According to r2SCAN+U, HoCdMnScO6 in Pc (remark: 4f moments left out) has a net magnetic moment of 0.0 μB per atom.

According to r2SCAN+rVV10, TiMoO4F2 in P21/m has a net magnetic moment of 0.0 μB per atom.

At the r2SCAN+rVV10 level, YInW2N6 in Pbca shows a net magnetic moment of 0.0 μB per atom.

According to DFT-r2SCAN, MnFeB2 in Amm2 has a net magnetic moment of 1.1 μB per atom. Measurements on MnFeB2 (alloy, Pnma) find a saturation moment per atom of 0.6816 μB (magnetometry).

According to r2SCAN+rVV10, Ru3As2 in C2/m has a net magnetic moment of 0.0 μB per atom.

According to DFT-r2SCAN, CoGaGe in R-3m has a net magnetic moment of 0.0 μB per atom.

At the r2SCAN+U level, FeO in Ama2 shows a net magnetic moment of 0.0 μB per atom.

At the r2SCAN+rVV10 level, PdTiS2 in P-3m1 shows a net magnetic moment of 0.0 μB per atom.

According to DFT-r2SCAN, BaCu3O4 in Cmmm has a net magnetic moment of 0.0 μB per atom.

According to r2SCAN+rVV10, CrZrSe3F in C2/m (remark: the magnetic order is undecided) has a net magnetic moment of 0.5 μB per atom.

At the r2SCAN+rVV10 level, wurtzite MgO in P63mc shows a net magnetic moment of 0.0 μB per atom.

According to DFT-r2SCAN, BaZn4O5 in I-4 has a net magnetic moment of 0.0 μB per atom.

According to DFT-r2SCAN, Au3Ga4Al2 in Immm has a net magnetic moment of 0.0 μB per atom.

At the DFT-r2SCAN level, MoSiC2 in R3m shows a net magnetic moment of 0.0 μB per atom.

According to DFT-r2SCAN, alpha-LiAlO2 in R-3m has a net magnetic moment of 0.0 μB per atom.

According to DFT-r2SCAN, Ca2Fe2TaN5 in C2/m has a net magnetic moment of 0.0 μB per atom.

At the DFT-r2SCAN level, AlTi3O6 in P2/c shows a net magnetic moment of 0.0 μB per atom.

According to DFT-r2SCAN, Mn2NiSb in F-43m has a net magnetic moment of 0.1 μB per atom.

At the DFT-r2SCAN level, Mg5B2 in Pmmm shows a net magnetic moment of 0.0 μB per atom.

At the r2SCANh level, MoPO4 in P-1 shows a net magnetic moment of 0.0 μB per atom.

According to r2SCAN+rVV10, IrZn2Sb in R-3m has a net magnetic moment of 0.0 μB per atom.

At the DFT-r2SCAN level, Sr2YSnN3 in Pnma shows a net magnetic moment of 0.0 μB per atom.

According to r2SCAN+rVV10, AgCoS2 in R-3m has a net magnetic moment of 0.0 μB per atom.

At the DFT-r2SCAN level, AlF3 in P4_12_12 shows a net magnetic moment of 0.0 μB per atom.